Calculated properties

Calculations on SrZrSb (I4/mmm) (+3.6% biaxial strain in the (001) plane, other dimensions held) with DFT (PBEsol) yield a density of states within about 0.2 eV of the Fermi level of 1.015 states/eV per atom, an energy relative to the unstrained cell of 26.20 meV/atom and a mean in-plane stress, positive in tension of 3.778 GPa. Calculations on Mg7Zn (P-6m2) with HSE06 hybrid DFT (remark: doubtful) yield a density of states within about 0.2 eV of the Fermi level of 0.321 states/eV per atom. With DFT-LDA, we obtain for Ni2Ge (P63/mmc) (-1.6% uniaxial strain along [11-20]) a density of states within about 0.2 eV of the Fermi level of 0.617 states/eV per atom. With DFT-LDA, we obtain for Cd3N2 (R-3c) a density of states within about 0.2 eV of the Fermi level of 0.127 states/eV per atom. Measurements on unstrained Ni0.5Pt0.5 (alloy, Fm-3m) find an ordered moment of 0.28 μB (for Ni, magnetic diffuse neutron scattering). Calculations on NiPt (Amm2) (+1% uniaxial strain along [001]) with BLYP yield a density of states within about 0.2 eV of the Fermi level of 1.661 states/eV per atom, a spin polarisation near the Fermi level of -72.52 % and a largest spin moment on one atom of 0.813 μB. Calculations on Nb3In (Pm-3n) with rev-vdW-DF2 yield a density of states within about 0.2 eV of the Fermi level of 1.597 states/eV per atom. With DFT (PBEsol), we obtain for Ti$_2$Pd$_3$Au$_4$ (C2/m) (on the lattice of Hf2Pd3Au4) a density of states within about 0.2 eV of the Fermi level of 0.467 states/eV per atom. With DFT (PBEsol), we obtain for Nb$_3$Mo$_2$Cu$_2$ (R3m) (at 4.5 GPa) (remark: doubtful: the average over energy may be far from the value at the Fermi level itself, and can even change the other way) a density of states within about 0.2 eV of the Fermi level of 1.096 states/eV per atom. With SG4, we obtain for CuO (copper monoxide) (P4$_2$/mmc) (+1.5% shear strain between [001] and [100]) a density of states within about 0.2 eV of the Fermi level of 0.549 states/eV per atom, a mean Fermi velocity of 3.038 10⁵ m/s, an energy relative to the unstrained cell of 0.077 meV/atom and a shear stress of 0.105 GPa. With r²SCAN+SOC, we obtain for Pd$_4$AuCuSn$_4$ (Pm) (+2.4% uniaxial strain along [010]) a density of states within about 0.2 eV of the Fermi level of 0.328 states/eV per atom. Calculations on TiPdHg$_2$ (P4/mmm) with r2SCAN meta-GGA (remark: not the ground state) yield a density of states within about 0.2 eV of the Fermi level of 0.776 states/eV per atom, a spin polarisation near the Fermi level of 32.73 % and a largest spin moment on one atom of 1.344 μB. Calculations on Au5Cu (P-62m) with r²SCAN+D4 yield a density of states within about 0.2 eV of the Fermi level of 0.290 states/eV per atom. With DFT (PBEsol), we obtain for YAuTe$_2$ (R$\bar{3}$m) a density of states within about 0.2 eV of the Fermi level of 0.047 states/eV per atom. Calculations on Ru3IrNiAl5 (P4mm) with r²SCAN+rVV10 yield a density of states within about 0.2 eV of the Fermi level of 0.464 states/eV per atom. With DFT-LDA, we obtain for 3R-niobium(IV) sulfide (R3m) a density of states within about 0.2 eV of the Fermi level of 0.880 states/eV per atom and a mean Fermi velocity of 2.562 10⁵ m/s. Calculations on HfTiAg (P4/mmm) with DFT (PBEsol) yield a density of states within about 0.2 eV of the Fermi level of 0.512 states/eV per atom and an energy relative to the I4mm structure of 3.41 meV/atom. With vdW-DF-C09, we obtain for Ir$_2$GaB (Cmcm) a density of states within about 0.2 eV of the Fermi level of 0.283 states/eV per atom. Calculations on trigonal BaSrIrZn6 (P3m1) with HSE06 hybrid DFT yield a density of states within about 0.2 eV of the Fermi level of 0.425 states/eV per atom. Calculations on Zn$_6$Sn (R$\bar{3}$m) with MS0 yield a density of states within about 0.2 eV of the Fermi level of 0.283 states/eV per atom. With DFT (PBEsol), we obtain for KHg$_4$Bi$_3$ (P4/mmm) (-3% biaxial strain in the (001) plane) (remark: doubtful) a density of states within about 0.2 eV of the Fermi level of 0.471 states/eV per atom. With HISS, we obtain for PdAu2InBi (P3m1) a density of states within about 0.2 eV of the Fermi level of 0.355 states/eV per atom. With r²SCAN-L, we obtain for PdAu$_3$Sb$_6$ (P3m1) a density of states within about 0.2 eV of the Fermi level of 0.561 states/eV per atom. Calculations on a 2D form of Na$_3$Ga$_3$Se$_4$Te$_2$ with r2SCAN meta-GGA yield a density of states within about 0.2 eV of the Fermi level of 0.297 states/eV per atom. Calculations on FeV$_2$Si$_2$ (P4/mbm) with OFR2 yield a density of states within about 0.2 eV of the Fermi level of 0.630 states/eV per atom, a spin polarisation near the Fermi level of -20.68 % and a largest spin moment on one atom of 1.330 μB. Calculations on Au$_4$Cu$_3$In (I4/mmm) with r2SCAN meta-GGA yield a density of states within about 0.2 eV of the Fermi level of 0.327 states/eV per atom. Calculations on 2H-TaS2 (P63/mmc) (+1.2% uniaxial strain along [1-100]) with rVV10 yield a density of states within about 0.2 eV of the Fermi level of 0.838 states/eV per atom, an energy relative to the unstrained cell of 1.538 meV/atom and a uniaxial stress, positive in tension of 1.958 GPa. With optB88-vdW, we obtain for Sb$_2$AsTe$_2$ (C2/m) a density of states within about 0.2 eV of the Fermi level of 0.199 states/eV per atom. Calculations on Ti$_2$Fe$_3$Al (P4/mmm) (+2% uniaxial strain along [001]) with DFT (PBEsol) yield a density of states within about 0.2 eV of the Fermi level of 0.966 states/eV per atom, an energy relative to the unstrained cell of 4.183 meV/atom and a uniaxial stress, positive in tension of 5.837 GPa. Calculations on Mn$_5$ZnGa$_4$ (P4/mmm) (+1.6% biaxial strain in the (001) plane) with r2SCAN meta-GGA yield a density of states within about 0.2 eV of the Fermi level of 0.505 states/eV per atom, a spin polarisation near the Fermi level of -35.58 % and a largest spin moment on one atom of 3.085 μB. Calculations on AgCu$_2$F$_4$ (P$\bar{4}$2m) (at 1 GPa) with r²SCAN+rVV10 yield a density of states within about 0.2 eV of the Fermi level of 0.478 states/eV per atom, a spin polarisation near the Fermi level of -100 % and a largest spin moment on one atom of 0.429 μB. With PBEsol+SOC, we obtain for C15 PuPt$_2$ a density of states within about 0.2 eV of the Fermi level of 2.255 states/eV per atom, a largest spin moment on one atom of 4.680 μB and a largest orbital moment on one atom, in size of 2.573 μB. With r²SCAN+rVV10, we obtain for Sb2Ga2Se3Te3 (P2/m) (+5.4% shear strain between [010] and [100]) a density of states within about 0.2 eV of the Fermi level of 0.326 states/eV per atom.